Relaxed structures from a DFT study of Rh on Ce's site in CeO2 (Fm-3m)

They can include metastable forms and reference structures, such as a clean host or a free molecule. Learned potentials proposed many of the starting structures, and made any amorphous part.

A periodic cell (Ce19O40Rh, charge +6, atomic moments summing to 0.9 μB), relaxed in r2SCAN with forces of up to 0.16 eV/Å left:
60
Lattice="-2.7188 5.4377 8.1565 8.1565 5.4377 2.7188 -8.1565 5.4377 -2.7188" pbc="T T T"
O -6.939 6.728 -1.352
O -4.18 4.099 -1.309
O -4.217 6.795 -1.315
O -0.836 1.238 0.047
Ce -2.883 2.883 -0.006
O -0.843 9.633 -0.045
Ce -5.507 5.439 0.083
Ce -2.888 7.998 0.05
O -1.373 9.63 1.216
O 1.417 4.087 1.335
O 1.331 6.805 1.323
O 1.281 9.566 1.316
O -1.387 3.97 1.385
O -6.846 6.82 1.363
O -4.13 6.76 1.435
O -1.407 6.768 1.393
O -4.106 9.48 1.371
O -4.139 4.101 1.46
Ce 2.758 5.443 2.703
Ce -5.494 8.16 2.744
Ce 0.046 2.821 2.77
Ce -2.735 5.427 2.798
Ce 0.01 8.067 2.754
Ce -2.895 10.841 2.781
O -1.429 12.239 3.835
O -1.442 9.489 3.961
O -1.348 4.07 4.101
O 1.361 4.105 4.066
O -1.347 6.799 4.119
O 1.419 6.786 4.063
O 4.225 6.81 4.06
O -6.887 9.512 4.1
O -4.157 9.529 4.1
O 1.296 9.488 4.056
O -9.654 9.597 4.069
O -4.145 12.208 4.077
O -4.119 6.816 4.192
Ce -2.705 13.499 5.347
Ce 0.024 5.442 5.413
Ce -2.735 8.221 5.384
Rh -10.186 10.878 5.442
Ce -0.063 10.864 5.356
Ce 2.681 8.153 5.462
Ce -5.523 10.899 5.458
O -1.413 9.493 6.736
O -1.413 12.229 6.691
O -1.416 6.74 6.844
O 1.308 6.833 6.808
O -4.157 9.535 6.803
O 1.297 9.541 6.755
O 1.286 12.226 6.769
O -4.169 12.362 6.791
O -4.104 6.675 6.955
O 4.048 9.499 7.016
Ce 2.562 10.904 8.049
Ce -0.002 8.207 8.137
Ce -2.766 10.875 8.137
Ce -0.038 13.555 8.129
O 1.516 9.505 9.488
O 1.329 12.271 9.469

A periodic cell (Ce19O40Rh, charge +6, atomic moments summing to 2.8 μB), relaxed in r2SCAN with forces of up to 0.34 eV/Å left:
60
Lattice="-2.7188 5.4377 8.1565 8.1565 5.4377 2.7188 -8.1565 5.4377 -2.7188" pbc="T T T"
O -6.903 6.717 -1.395
O -4.169 4.1 -1.316
O -4.201 6.795 -1.315
O -0.892 9.59 -0.1
Ce -2.883 2.882 -0.01
Ce -0.043 5.438 -0.014
O -0.892 1.293 0.097
Ce -5.495 5.438 0.071
Ce -2.889 7.993 0.051
O -1.39 9.616 1.196
O 1.407 4.085 1.339
O -6.845 6.823 1.337
O 1.322 6.814 1.325
O 1.297 9.586 1.288
O -1.39 3.98 1.404
O -4.131 6.758 1.441
O -1.41 6.767 1.405
O -4.116 9.478 1.373
O -4.136 4.1 1.458
Ce 2.749 5.446 2.701
Ce -5.495 8.155 2.744
Ce 0.044 2.833 2.772
Ce -2.736 5.426 2.807
Ce 0.003 8.054 2.761
Ce -2.902 10.836 2.78
O -1.424 12.235 3.831
O -1.44 9.487 3.95
O 1.3 9.486 4.035
O -1.344 4.064 4.124
O 1.355 4.106 4.067
O -1.349 6.799 4.137
O 1.411 6.785 4.067
O 4.213 6.807 4.062
O -6.869 9.512 4.094
O -4.147 9.521 4.102
O -9.618 9.606 4.107
O -4.134 12.208 4.078
O -4.118 6.813 4.201
Ce -0.056 10.86 5.348
Ce -2.699 13.481 5.338
Ce 0.032 5.446 5.426
Ce -2.737 8.227 5.391
Rh -10.244 10.879 5.436
Ce 2.684 8.155 5.458
Ce -5.514 10.896 5.458
O -1.407 9.494 6.731
O 1.303 9.544 6.745
O -1.407 12.229 6.688
O 1.322 6.836 6.808
O -4.146 9.54 6.809
O 1.288 12.226 6.762
O -4.153 12.35 6.789
O -1.395 6.734 6.877
O -4.122 6.696 6.962
O 4.051 9.495 7.019
Ce 0.009 8.214 8.138
Ce 2.554 10.904 8.05
Ce -0.033 13.563 8.13
O 1.508 9.509 9.491
O 1.317 12.268 9.466

A periodic cell (Ce19O40Rh, charge +7, atomic moments summing to 1.9 μB), relaxed in r2SCAN with forces of up to 0.29 eV/Å left:
60
Lattice="-2.7188 5.4377 8.1565 8.1565 5.4377 2.7188 -8.1565 5.4377 -2.7188" pbc="T T T"
O -6.828 6.8 -1.378
O -4.192 4.032 -1.32
O -4.122 6.788 -1.327
Ce -2.738 2.732 -0.041
Ce -2.799 8.021 -0.018
Ce -5.338 5.392 0.13
O -0.014 9.548 0.993
O 1.366 4.079 1.321
O -6.809 6.78 1.26
O -3.899 9.487 1.334
O 1.275 9.483 1.322
O -1.354 3.973 1.374
O -4.046 4.078 1.392
O -4.078 6.745 1.356
O 1.424 6.788 1.354
O -1.349 6.83 1.463
Ce 2.782 5.417 2.68
Ce -5.432 8.148 2.674
Ce -2.841 10.938 2.749
Ce -0.006 2.814 2.787
Ce -2.702 5.418 2.768
Ce 0.049 7.946 2.897
O 6.76 6.299 3.663
O -1.408 9.505 3.828
O -4.073 6.852 3.993
O 1.362 9.459 4.047
O -9.904 9.986 4.025
O -1.426 12.268 3.966
O -1.295 4.062 4.125
O 1.424 4.055 4.055
O 1.42 6.711 4.101
O 4.115 6.829 4.068
O -6.899 9.46 4.09
O -4.167 9.581 4.056
O -4.157 12.251 4.105
O -1.309 6.797 4.333
Ce -2.789 8.314 5.28
Ce -0.021 10.877 5.328
Ce 0.107 5.367 5.422
Ce 2.723 8.153 5.443
Ce -2.772 13.557 5.417
Ce -5.525 10.88 5.463
O -3.849 6.735 6.583
O -1.359 9.455 6.681
O 1.385 9.561 6.738
O 1.352 12.206 6.713
O -1.362 12.313 6.739
O 1.202 6.814 6.806
O -4.143 9.508 6.782
O 4.118 9.517 6.843
O -4.102 12.228 6.827
Ce 2.713 10.897 8.04
Ce 0.126 8.339 8.137
Ce -2.711 10.862 8.147
Ce 0.095 13.444 8.115
O -1.603 6.566 8.192
O 1.46 12.227 9.449
O 1.357 9.518 9.466
O 3.886 9.559 9.658
Rh 5.026 10.85 10.447

A periodic cell (Ce19O40Rh, charge +7, atomic moments summing to 3.6 μB), relaxed in r2SCAN with forces of up to 0.21 eV/Å left:
60
Lattice="-2.7188 5.4377 8.1565 8.1565 5.4377 2.7188 -8.1565 5.4377 -2.7188" pbc="T T T"
O -6.846 6.777 -1.378
O -4.189 4.035 -1.318
O -4.121 6.787 -1.33
Ce -2.74 2.746 -0.045
Ce -2.799 8.016 -0.019
Ce -5.337 5.396 0.138
O -0.004 9.584 1.036
O 1.368 4.082 1.328
O -6.808 6.785 1.262
O 1.426 6.78 1.348
O -3.901 9.483 1.339
O 1.289 9.48 1.336
O -1.351 3.965 1.373
O -4.042 4.079 1.393
O -4.073 6.747 1.359
O -1.348 6.831 1.464
Ce 2.797 5.424 2.682
Ce -5.435 8.143 2.681
Ce -0.006 2.816 2.793
Ce -2.697 5.416 2.768
Ce -2.845 10.935 2.754
Ce 0.051 7.946 2.901
O 6.749 6.249 3.652
O -1.41 9.507 3.839
O -4.076 6.848 3.987
O -9.89 9.962 4.024
O -1.426 12.264 3.961
O -1.293 4.063 4.123
O 1.432 4.058 4.053
O 1.432 6.714 4.098
O 4.125 6.839 4.067
O -6.899 9.465 4.082
O 1.361 9.461 4.058
O -4.165 9.575 4.057
O -4.161 12.251 4.106
O -1.312 6.796 4.335
Ce -2.785 8.307 5.283
Ce -0.021 10.883 5.332
Ce 0.108 5.373 5.415
Ce 2.727 8.157 5.444
Ce -2.771 13.561 5.41
Ce -5.527 10.874 5.458
O -3.864 6.74 6.569
O -1.36 9.459 6.687
O 1.38 9.558 6.737
O 1.345 12.208 6.717
O -1.368 12.307 6.735
O 1.204 6.817 6.807
O -4.145 9.508 6.778
O 4.117 9.52 6.84
O -4.106 12.226 6.82
Ce 2.704 10.894 8.032
Ce 0.126 8.334 8.143
Ce -2.723 10.861 8.144
Ce 0.085 13.457 8.107
O -1.62 6.591 8.184
O 1.46 12.237 9.447
O 1.359 9.522 9.47
O 3.894 9.55 9.645
Rh 5.032 10.85 10.43

A periodic cell (Ce19O40Rh, charge +5, atomic moments summing to 1.8 μB), relaxed in r2SCAN with forces of up to 0.19 eV/Å left:
60
Lattice="-2.7188 5.4377 8.1565 8.1565 5.4377 2.7188 -8.1565 5.4377 -2.7188" pbc="T T T"
O -6.808 7.009 -1.375
O -4.208 4.017 -1.348
O -4.12 6.75 -1.337
Ce -2.735 2.716 -0.012
Ce -5.413 5.439 0.038
Ce -2.753 8.012 0.088
Rh 0.227 0.479 0.199
O 1.127 10.003 1.02
O 1.487 4.2 1.333
O -6.801 6.779 1.34
O 1.373 6.96 1.305
O -4.156 9.446 1.317
O -1.329 3.935 1.37
O -4.071 4.05 1.388
O -1.342 6.612 1.376
O -4.079 6.727 1.401
O -1.518 9.265 1.41
Ce 2.78 5.44 2.694
Ce -5.466 8.112 2.708
Ce -0.095 8.094 2.705
Ce -2.765 10.683 2.653
Ce 0.028 2.776 2.766
Ce -2.711 5.351 2.754
O 1.346 9.474 3.899
O -1.395 12.145 3.904
O 7.008 6.598 3.981
O 1.387 6.76 4.034
O 4.176 6.761 4.02
O -4.156 12.07 3.985
O -1.335 4.015 4.134
O 1.362 4.085 4.064
O -4.07 6.732 4.119
O -1.343 6.758 4.14
O -4.151 9.418 4.069
O -1.409 9.446 4.087
O -6.966 9.482 4.064
Ce -2.762 13.291 5.204
Ce 0.081 5.437 5.338
Ce -2.751 8.134 5.436
Ce 2.711 8.112 5.373
Ce -5.518 10.826 5.429
Ce -0.01 10.807 5.356
O 1.373 9.526 6.697
O -1.341 12.151 6.694
O -4.105 12.28 6.748
O -1.801 14.799 6.749
O 1.312 6.809 6.762
O -1.369 9.401 6.784
O -4.145 9.494 6.779
O 1.365 12.196 6.772
O 4.068 9.402 6.885
O -1.377 6.597 6.999
O -3.911 6.693 6.952
O -3.013 15.256 7.078
Ce 0.117 8.237 8.136
Ce -2.705 10.835 8.122
Ce 2.722 10.889 8.064
Ce 0.062 13.466 8.129
O 1.423 12.209 9.447
O 1.643 9.477 9.454

A periodic cell (Ce19O40Rh, charge +4, atomic moments summing to 1 μB), relaxed in r2SCAN with forces of up to 0.44 eV/Å left:
60
Lattice="-2.7188 5.4377 8.1565 8.1565 5.4377 2.7188 -8.1565 5.4377 -2.7188" pbc="T T T"
O -4.22 4.049 -1.309
O -6.786 6.834 -1.32
O -4.201 6.78 -1.309
Ce -2.83 2.767 -0.019
Ce -0.059 5.419 -0.003
Ce -2.855 8.041 0.009
Ce -5.468 5.4 0.075
O 0.084 1.24 0.868
O 1.061 9.596 1.153
O -1.447 9.717 1.193
O -1.405 6.809 1.348
O 1.346 6.834 1.343
O -1.419 3.959 1.42
O -4.122 4.053 1.373
O 1.331 4.118 1.373
O -4.136 6.729 1.448
O -6.842 6.827 1.382
O -4.12 9.445 1.385
Ce 2.725 5.437 2.707
Ce -0.036 8.134 2.698
Ce 0.027 2.868 2.848
Ce -2.754 5.412 2.772
Ce -5.494 8.129 2.778
Ce -2.865 10.78 2.807
O -1.418 12.226 3.856
O -1.376 6.785 4.016
O -1.424 9.474 4.032
O 1.318 9.516 3.993
O 1.357 4.132 4.105
O 1.382 6.826 4.064
O 4.233 6.768 4.077
O -6.947 9.496 4.103
O -4.156 9.485 4.109
O -9.791 9.735 4.124
O -4.129 12.169 4.076
O -1.365 4.076 4.177
O -4.111 6.758 4.255
Ce -2.684 8.147 5.446
Ce 2.697 8.138 5.432
Ce -0.044 10.895 5.389
Ce -2.776 13.502 5.36
Ce -0.014 5.541 5.451
Ce -5.532 10.836 5.462
O -1.234 7.003 6.658
O 1.321 9.52 6.733
O -1.406 12.335 6.709
O 1.386 6.804 6.82
O -4.164 9.335 6.821
O 4.04 9.464 6.816
O -1.422 9.639 6.777
O -4.172 12.087 6.788
O 1.305 12.201 6.801
O -4.075 14.713 6.844
O -4.044 6.331 7.19
Rh -2.99 15.862 8.004
Ce -0.013 8.223 8.072
Ce 2.65 10.822 8.139
Ce -0.059 13.573 8.138
O 1.352 9.51 9.489
O 1.383 12.25 9.49

A periodic cell (Ce19O40Rh, charge +4, atomic moments summing to 0.9 μB), relaxed in r2SCAN with forces of up to 0.52 eV/Å left:
60
Lattice="-2.7188 5.4377 8.1565 8.1565 5.4377 2.7188 -8.1565 5.4377 -2.7188" pbc="T T T"
O -4.075 4.027 -1.339
O -6.921 6.829 -1.346
O -4.132 6.778 -1.346
Ce -2.683 2.712 0.015
Ce -5.411 5.427 -0.003
Ce -2.756 8.068 0.03
Rh 0.048 0.278 0.252
O 1.36 9.78 1.062
O -1.216 9.748 1.184
O 1.429 4.108 1.349
O 1.395 6.868 1.345
O -4.054 4.061 1.359
O -1.328 4.105 1.445
O -6.781 6.832 1.355
O -4.061 6.759 1.401
O -1.345 6.871 1.38
O -4.01 9.452 1.356
Ce 2.785 5.437 2.699
Ce -5.436 8.141 2.728
Ce 0.01 8.201 2.671
Ce -2.709 10.806 2.682
Ce 0.046 2.811 2.802
Ce -2.709 5.421 2.762
O 1.396 6.822 4.032
O 4.17 6.769 4.05
O -1.388 9.476 4.01
O 1.355 9.528 3.957
O -4.098 12.144 4.031
O -1.367 12.194 4
O 1.429 4.136 4.084
O -1.321 6.811 4.135
O 6.977 6.804 4.067
O -7 9.511 4.079
O -4.146 9.461 4.101
O -4.064 6.765 4.166
O -1.318 4.05 4.278
Ce -2.762 13.389 5.277
Ce 0.081 5.525 5.379
Ce 2.734 8.153 5.386
Ce -5.475 10.82 5.438
Ce 0.012 10.865 5.396
Ce -2.718 8.118 5.47
O 1.362 9.534 6.733
O 1.359 6.824 6.767
O -4.065 9.426 6.822
O -1.353 9.468 6.762
O 4.09 9.456 6.777
O -4.11 12.15 6.785
O 1.369 12.223 6.788
O -1.355 12.315 6.751
O -1.376 6.544 7.04
O -3.951 6.602 7.032
O -2.698 15.163 7.037
Ce 0.036 8.165 8.135
Ce 2.694 10.869 8.093
Ce -2.704 10.872 8.16
Ce 0.058 13.534 8.191
O 4.14 9.419 9.457
O 1.474 9.477 9.479
O 1.421 12.224 9.472

A periodic cell (Ce19O40Rh, charge +1), relaxed in r2SCAN:
60
Lattice="-2.7188 5.4377 8.1565 8.1565 5.4377 2.7188 -8.1565 5.4377 -2.7188" pbc="T T T"
O -7.038 6.617 -1.544
O -4.106 4.065 -1.358
O -4.164 6.795 -1.359
Ce -2.707 2.704 0.047
Ce -5.456 5.428 -0.043
Ce -2.694 8.179 -0.007
O 1.315 9.544 1.191
O -1.187 9.772 1.187
O 1.394 4.002 1.336
O -6.776 6.801 1.273
O -1.346 6.91 1.35
O -4.069 4.068 1.373
O -1.33 4.196 1.359
O -4.062 6.781 1.377
O 1.396 6.774 1.359
O -4 9.486 1.357
Ce -0.034 2.701 2.703
Ce -2.728 5.447 2.722
Ce 2.733 5.416 2.714
Ce -5.43 8.143 2.706
Ce 0.007 8.189 2.676
Ce -2.704 10.909 2.709
O -1.373 9.483 4.008
O 1.367 9.517 4.003
O -1.354 4.046 4.109
O 1.398 4.085 4.063
O -1.365 6.789 4.077
O 1.333 6.807 4.056
O 4.007 6.767 4.052
O -6.848 9.48 4.059
O -4.113 9.504 4.087
O -4.084 12.227 4.068
O -1.34 12.198 4.145
O -4.083 6.79 4.157
O -9.613 9.602 4.164
O 6.61 7.007 4.268
Rh -10.759 10.752 5.311
Ce 0.012 5.444 5.396
Ce 2.709 8.147 5.42
Ce -5.453 10.839 5.424
Ce 0.01 10.857 5.419
Ce -2.735 13.564 5.426
Ce -2.723 8.12 5.452
O -1.405 6.644 6.827
O 1.343 6.776 6.78
O -4.089 9.45 6.791
O -1.366 9.465 6.764
O 1.346 9.489 6.77
O 4.067 9.502 6.824
O -4.117 12.21 6.782
O -1.363 12.242 6.81
O 1.366 12.202 6.755
O -3.911 6.618 7.03
Ce -0.026 8.107 8.129
Ce -2.713 10.871 8.147
Ce 2.745 10.848 8.179
Ce 0.029 13.557 8.156
O 1.425 9.491 9.496
O 1.437 12.224 9.486
O 4.229 9.537 9.564

A periodic cell (Ce19O40Rh, atomic moments summing to 1 μB), relaxed in r2SCAN:
60
Lattice="-2.7188 5.4377 8.1565 8.1565 5.4377 2.7188 -8.1565 5.4377 -2.7188" pbc="T T T"
O -6.904 6.682 -1.674
Ce -5.454 5.43 -0.089
Ce -2.666 2.672 -0.026
Ce -2.716 8.159 -0.015
Rh -0.03 10.837 0.002
O -6.773 6.807 1.217
O 1.191 9.573 1.242
O -1.339 4 1.331
O 1.388 4.043 1.328
O -4.046 4.071 1.327
O -1.333 6.732 1.278
O 1.42 6.81 1.312
O -4.107 9.515 1.309
O -4.067 6.792 1.357
O -1.438 9.417 1.407
Ce 0.01 2.685 2.641
Ce -2.718 5.43 2.68
Ce 2.736 5.427 2.679
Ce -5.442 8.167 2.677
Ce -0.006 8.166 2.663
Ce -2.698 10.86 2.688
O -1.384 6.787 3.937
O 1.367 4.081 4.021
O 6.865 6.616 3.986
O 1.38 6.808 4.038
O 4.116 6.799 4.035
O -6.841 9.514 4.028
O -4.087 9.535 4.033
O 1.395 9.528 3.992
O -1.331 12.248 4.022
O -4.029 12.265 4.044
O -1.347 4.068 4.072
O -4.096 6.818 4.103
O -1.328 9.521 4.081
O -9.622 9.821 4.149
Ce 0.005 5.492 5.38
Ce -2.673 8.164 5.403
Ce 2.748 8.162 5.394
Ce -5.426 10.889 5.391
Ce 0.025 10.908 5.385
Ce -2.712 13.654 5.426
O -1.103 7.079 6.506
O 1.375 9.529 6.726
O -4.089 12.246 6.737
O 1.352 12.246 6.728
O 1.466 6.787 6.774
O -6.857 9.516 6.76
O -4.104 9.478 6.762
O 4.084 9.537 6.822
O -1.369 9.676 6.779
O -6.845 12.245 6.777
O -1.354 12.393 6.752
O -3.799 6.685 6.886
Ce 0.019 8.173 8.067
Ce -2.707 10.89 8.114
Ce -0.016 13.659 8.11
Ce 2.766 10.888 8.155
O 1.41 9.535 9.457
O 1.472 12.26 9.458
O 4.151 9.575 9.656

A periodic cell (Ce19O40Rh, atomic moments summing to 1 μB), relaxed in r2SCAN with forces of up to 0.27 eV/Å left:
60
Lattice="-2.7188 5.4377 8.1565 8.1565 5.4377 2.7188 -8.1565 5.4377 -2.7188" pbc="T T T"
O -4.142 4.067 -1.34
O -6.556 7.041 -1.151
Ce -2.713 2.718 -0.002
Ce -5.443 5.483 -0.03
Ce -2.687 8.159 0
O 1.127 9.773 1.121
O -1.409 9.633 1.241
O -1.349 4.077 1.329
O 1.394 4.212 1.34
O -4.056 4.082 1.385
O -6.794 6.774 1.434
O -4.059 6.807 1.354
O -1.347 6.839 1.391
O 4.069 6.79 1.357
O 1.362 6.926 1.363
O -4.08 9.523 1.375
Ce 0.066 2.74 2.722
Ce -2.709 5.428 2.72
Rh 7.903 5.434 2.719
Ce 2.747 5.471 2.721
Ce -5.409 8.152 2.732
Ce 0.019 8.222 2.675
Ce -2.693 10.866 2.723
O -9.268 9.257 3.845
O -1.37 4.113 3.994
O 7.056 6.753 4.03
O -1.33 9.513 4.034
O 1.386 9.505 3.991
O 1.373 4.08 4.089
O -4.059 6.768 4.129
O 1.412 6.797 4.057
O 4.172 6.81 4.082
O -6.684 9.538 4.096
O -4.003 9.48 4.091
O -4.104 12.207 4.06
O -1.355 12.238 4.052
O -1.322 6.818 4.154
Ce 2.72 8.158 5.43
Ce -5.409 10.864 5.429
Ce 0.026 10.851 5.432
Ce -2.652 13.568 5.413
Ce -0.015 5.398 5.462
Ce -2.706 8.073 5.494
O 1.279 6.81 6.781
O -1.353 9.369 6.776
O -4.09 9.468 6.788
O 1.369 9.524 6.766
O 4.071 9.487 6.825
O -1.345 12.089 6.801
O -6.693 12.21 6.778
O -4.039 12.237 6.803
O 1.379 12.245 6.821
O -4.136 6.668 6.916
O -1.591 6.527 7.027
Ce -0.004 13.615 8.119
Ce 0.007 8.126 8.189
Ce -2.703 10.873 8.155
Ce 2.723 10.859 8.164
O 1.448 9.489 9.514
O 4.346 9.553 9.562

A periodic cell (Ce19O40Rh, charge +5, atomic moments summing to 1.9 μB), relaxed in r2SCAN with forces of up to 0.29 eV/Å left:
60
Lattice="-2.7188 5.4377 8.1565 8.1565 5.4377 2.7188 -8.1565 5.4377 -2.7188" pbc="T T T"
O -4.09 6.783 -1.357
O -4.139 4.031 -1.339
O -6.801 6.778 -1.307
Ce -2.721 2.71 -0.034
Ce -2.788 8.021 -0.023
Ce -5.377 5.383 0.07
O 0.018 9.579 1.033
O -1.358 3.986 1.349
O 1.359 4.079 1.307
O -4.086 6.743 1.34
O -6.812 6.772 1.288
O 1.404 6.756 1.341
O -3.889 9.489 1.335
O 1.399 9.466 1.341
O -4.058 4.071 1.393
O -1.358 6.84 1.46
Ce -0.006 2.768 2.735
Ce -2.713 5.415 2.744
Ce 2.77 5.417 2.688
Ce -5.445 8.135 2.672
Ce -2.814 10.955 2.73
Ce 0.066 7.983 2.853
O 6.742 6.382 3.715
O -1.409 9.509 3.826
O 1.418 4.044 4.042
O -4.087 6.845 3.989
O -4.166 9.575 4.045
O -9.85 9.883 4.017
O -1.417 12.269 3.976
O -1.309 4.056 4.075
O 1.401 6.717 4.083
O 4.084 6.826 4.076
O -6.906 9.47 4.068
O 1.347 9.461 4.077
O -4.156 12.265 4.102
O -1.331 6.801 4.317
Ce -2.793 8.299 5.28
Ce -0.014 10.881 5.348
Ce 0.052 5.357 5.405
Ce 2.714 8.155 5.446
Ce -5.51 10.872 5.446
Ce -2.759 13.597 5.434
O -3.84 6.736 6.598
O -1.355 9.447 6.673
O 1.34 12.216 6.738
O -1.369 12.296 6.74
O 1.184 6.806 6.785
O -4.122 9.503 6.77
O 1.379 9.55 6.764
O -4.088 12.23 6.82
O 4.104 9.536 6.863
Ce -2.722 10.857 8.138
Ce 2.699 10.9 8.066
Ce 0.042 13.496 8.122
O -1.65 6.659 8.185
Ce 0.1 8.296 8.157
O 1.349 9.506 9.482
O 1.446 12.226 9.466
O 3.912 9.559 9.688
Rh 5.084 10.856 10.499

A periodic cell (Ce19O40Rh, charge +5), relaxed in r2SCAN with forces of up to 0.28 eV/Å left:
60
Lattice="-2.7188 5.4377 8.1565 8.1565 5.4377 2.7188 -8.1565 5.4377 -2.7188" pbc="T T T"
O -4.091 6.783 -1.356
O -4.144 4.03 -1.338
O -6.806 6.776 -1.326
Ce -2.716 2.707 -0.033
Ce -2.782 8.027 -0.026
Ce -5.372 5.384 0.069
O 0 9.576 1.032
O 1.358 4.078 1.31
O -4.085 6.741 1.338
O -6.808 6.771 1.283
O 1.406 6.76 1.343
O -3.886 9.489 1.336
O 1.379 9.474 1.336
O -1.356 3.986 1.353
O -4.055 4.071 1.391
O -1.357 6.839 1.463
Ce -0.004 2.768 2.737
Ce -2.711 5.415 2.746
Ce 2.771 5.417 2.69
Ce -5.442 8.135 2.672
Ce -2.81 10.953 2.734
Ce 0.065 7.986 2.853
O 6.75 6.387 3.727
O -1.407 9.508 3.831
O 1.419 4.044 4.045
O -4.084 6.843 3.987
O -4.166 9.573 4.049
O -9.846 9.877 4.026
O -1.412 12.271 3.979
O -1.306 4.056 4.084
O 1.404 6.719 4.084
O 4.09 6.823 4.078
O -6.905 9.47 4.071
O 1.35 9.465 4.074
O -4.156 12.264 4.104
O -1.33 6.8 4.32
Ce -2.796 8.296 5.288
Ce -0.013 10.881 5.348
Ce 0.055 5.36 5.409
Ce 2.716 8.155 5.446
Ce -5.51 10.871 5.449
Ce -2.759 13.595 5.437
O -3.859 6.745 6.593
O -1.353 9.451 6.675
O 1.341 12.218 6.736
O -1.367 12.296 6.743
O 1.186 6.806 6.787
O -4.123 9.506 6.775
O 1.38 9.547 6.761
O -4.086 12.225 6.821
O 4.108 9.535 6.859
Ce -2.719 10.857 8.141
Ce 2.698 10.897 8.065
Ce 0.043 13.495 8.122
O -1.652 6.67 8.167
Ce 0.098 8.296 8.155
O 1.345 9.507 9.482
O 1.445 12.226 9.467
O 3.903 9.546 9.664
Rh 5.072 10.855 10.486

A periodic cell (Ce19O40Rh, charge +6, atomic moments summing to 2.8 μB), relaxed in r2SCAN with forces of up to 0.38 eV/Å left:
60
Lattice="-2.7188 5.4377 8.1565 8.1565 5.4377 2.7188 -8.1565 5.4377 -2.7188" pbc="T T T"
O -4.146 4.035 -1.332
O -6.823 6.802 -1.321
O -4.11 6.782 -1.35
Ce -2.733 2.734 -0.04
Ce -2.804 8.01 -0.019
Ce -5.39 5.386 0.079
O 0.012 9.563 1.045
O 1.359 4.082 1.311
O -4.092 6.742 1.345
O 1.407 6.749 1.34
O -6.823 6.785 1.284
O -3.889 9.484 1.336
O 1.389 9.463 1.324
O -1.363 3.977 1.362
O -4.064 4.074 1.388
O -1.366 6.83 1.461
Ce 2.783 5.416 2.681
Ce -5.446 8.137 2.67
Ce -2.832 10.943 2.743
Ce -0.009 2.798 2.763
Ce -2.717 5.417 2.756
Ce 0.064 7.984 2.849
O 6.783 6.321 3.679
O -1.42 9.511 3.832
O 1.425 4.059 4.042
O -4.084 6.85 3.995
O -9.894 9.958 4.019
O -1.431 12.27 3.964
O -1.304 4.063 4.101
O 1.421 6.727 4.078
O 4.117 6.829 4.069
O -6.914 9.474 4.071
O 1.343 9.466 4.072
O -4.171 9.573 4.052
O -4.161 12.253 4.1
O -1.318 6.803 4.317
Ce -2.787 8.299 5.283
Ce -0.017 10.882 5.339
Ce 0.087 5.374 5.397
Ce 2.719 8.159 5.442
Ce -2.772 13.576 5.412
Ce -5.523 10.879 5.453
O -3.824 6.718 6.608
O -1.355 9.445 6.678
O 1.343 12.213 6.733
O -1.374 12.31 6.727
O 1.19 6.817 6.783
O -4.128 9.504 6.774
O 1.379 9.556 6.755
O -4.099 12.236 6.819
O 4.105 9.527 6.86
Ce -2.72 10.858 8.141
Ce 2.701 10.9 8.054
Ce 0.047 13.487 8.127
O -1.556 6.535 8.207
Ce 0.106 8.314 8.155
O 1.354 9.51 9.473
O 1.454 12.231 9.459
O 3.905 9.581 9.703
Rh 5.073 10.842 10.491

A periodic cell (Ce19O40Rh, charge +6, atomic moments summing to 0.9 μB), relaxed in r2SCAN with forces of up to 0.23 eV/Å left:
60
Lattice="-2.7188 5.4377 8.1565 8.1565 5.4377 2.7188 -8.1565 5.4377 -2.7188" pbc="T T T"
O -6.829 6.763 -1.37
O -4.162 4.04 -1.333
O -4.101 6.78 -1.34
Ce -2.732 2.728 -0.037
Ce -2.787 8.017 -0.008
Ce -5.373 5.38 0.089
O -0.006 9.564 1.003
O 1.368 4.076 1.32
O -4.086 6.739 1.347
O -6.813 6.773 1.271
O 1.414 6.762 1.342
O -3.887 9.484 1.339
O 1.334 9.483 1.321
O -1.351 3.98 1.366
O -4.053 4.07 1.393
O -1.352 6.828 1.464
Ce 2.787 5.421 2.69
Ce -5.432 8.137 2.677
Ce -2.81 10.945 2.737
Ce -0.004 2.792 2.767
Ce -2.711 5.42 2.756
Ce 0.062 7.985 2.86
O 6.767 6.357 3.694
O -1.407 9.509 3.833
O -4.084 6.842 3.992
O -9.851 9.906 4.046
O -1.413 12.267 3.977
O 1.435 4.049 4.051
O -1.307 4.062 4.105
O 1.419 6.722 4.082
O 4.116 6.827 4.071
O -6.898 9.467 4.074
O 1.354 9.464 4.071
O -4.16 9.577 4.052
O -4.157 12.262 4.104
O -1.32 6.803 4.322
Ce -2.788 8.293 5.285
Ce -0.02 10.872 5.348
Ce 0.069 5.37 5.413
Ce 2.715 8.153 5.443
Ce -5.514 10.874 5.445
Ce -2.76 13.585 5.427
O -3.855 6.728 6.591
O -1.361 9.45 6.678
O 1.341 12.211 6.72
O -1.368 12.302 6.74
O 1.189 6.808 6.8
O -4.135 9.504 6.778
O 4.11 9.529 6.85
O 1.381 9.551 6.754
O -4.094 12.226 6.825
Ce 2.697 10.899 8.046
Ce -2.715 10.853 8.14
Ce 0.055 13.49 8.118
O -1.698 6.67 8.169
Ce 0.109 8.303 8.155
O 1.362 9.514 9.477
O 1.454 12.228 9.456
O 3.913 9.56 9.675
Rh 5.054 10.848 10.481
